Simulation summary

Task: estimate the DFT (PBE) result for Sc2In3GaN6 (Cm).
Answer: cell volume per atom 12.1 Å³/atom

Task: estimate the DFT (PBE) result for TaNbO5 (Pmm2).
Answer: cell volume per atom 12.8 Å³/atom

Q: What does PET-OMAD-S (machine-learned potential) give for PtNi3Si4 (Cmc21)?
A: The cell volume per atom is 12.7 Å³/atom.

Task: estimate the rev-vdW-DF2 result for ordered W0.5Mo0.5Te2 (Cm).
Answer: cell volume per atom 25.6 Å³/atom

Q: What does DFT (PBEsol) give for Nb2RuPt (P4/mmm)?
A: The cell volume per atom is 15.6 Å³/atom.

Experiment gives In2Se3 (R-3m) a volume of 27.85 Å³/atom (diffraction).
Q: What does PBE+D3(BJ) give for beta-indium(III) selenide (R-3m)?
A: The cell volume per atom is 24.9 Å³/atom.

Q: What does DFT (PBEsol) give for HfSnO4 (Cmmm) (under biaxial strain of -2.25% in the (001) plane)?
A: The cell volume per atom is 11.9 Å³/atom.

Task: estimate the GFN1-xTB (tight binding) result for ordered GaP0.25As0.75 (Pmm2).
Answer: cell volume per atom 23.6 Å³/atom

Task: estimate the DFT (PBEsol) result for TaNbC2 (R-3m) (+3% uniaxial strain along [11-20]).
Answer: cell volume per atom 11.2 Å³/atom

When MoN (P63mc) is measured, the volume is 10.01 Å³/atom (diffraction).
Task: estimate the PET-OMAD-S (machine-learned potential) result for MoN (molybdenum mononitride) (P63/mmc).
Answer: cell volume per atom 9.8 Å³/atom

Task: estimate the PET-MAD-S 1.6 (machine-learned potential) result for Al2AsBi (P3m1).
Answer: cell volume per atom 27.4 Å³/atom

Q: What does EAM (force field) give for NiAl7 (P-6m2) (under biaxial strain of +1.5% in the (0001) plane)?
A: The cell volume per atom is 15.8 Å³/atom.

Q: What does r2SCAN meta-GGA give for Mo2Ru3 (P-3m1)?
A: The cell volume per atom is 14.5 Å³/atom.

Q: What does DFT (PBEsol) give for MnNiF4 (Cmmm) ([100] axis strained uniaxially by -1.6%)?
A: The cell volume per atom is 11.8 Å³/atom.

Task: estimate the Stillinger-Weber (force field) result for ordered CdS0.5Se0.5 (Cm).
Answer: cell volume per atom 26.2 Å³/atom

Q: What does r2SCAN meta-GGA give for Sr2TiPbO6 (Amm2)?
A: The cell volume per atom is 13.9 Å³/atom.

Q: What does Stillinger-Weber (force field) give for Hg2STe (P-4m2) (+1% biaxial strain in the (001) plane)?
A: The cell volume per atom is 29.3 Å³/atom.

Q: What does SevenNet-l3i5 (machine-learned potential) give for V2W3C2N3 (Pm)?
A: The cell volume per atom is 9.9 Å³/atom.

Experimentally, unstrained BiTe (P-3m1) has a volume of 33.89 Å³/atom (diffraction).
Task: estimate the PET-OMat-S+D3(BJ) (machine-learned potential) result for BiTe (bismuth monotelluride) (P-3m1) (under biaxial strain of +2.4% in the (0001) plane).
Answer: cell volume per atom 34.4 Å³/atom

Q: What does GFN1-xTB (tight binding) give for Ga5AlN6 (Cm) (-3% biaxial strain in the (001) plane)?
A: The cell volume per atom is 12.4 Å³/atom.

Q: What does rVV10 give for Ge2Ga2Te5 (P-3m1) (-2.4% biaxial strain in the (0001) plane)?
A: The cell volume per atom is 27.9 Å³/atom.

Measurements on unstrained La2CuO4 (Cmce) find a volume of 13.63 Å³/atom (diffraction).
Q: What does PET-OMat-S (machine-learned potential) give for T′-phase lanthanum cuprate ([110] axis strained uniaxially by +2.4%)?
A: The cell volume per atom is 14.8 Å³/atom.

Experiment gives unstrained PbS (Fm-3m) a volume of 25.86 Å³/atom (120 K, diffraction).
Task: estimate the PET-OMat-S (machine-learned potential) result for rock-salt lead sulfide ([001] axis strained uniaxially by +1.2%).
Answer: cell volume per atom 27.3 Å³/atom

Q: What does CHGNet 0.3.0 (machine-learned potential) give for ordered In0.5Ga0.25Al0.25P (R3m) (2 GPa)?
A: The cell volume per atom is 22.5 Å³/atom.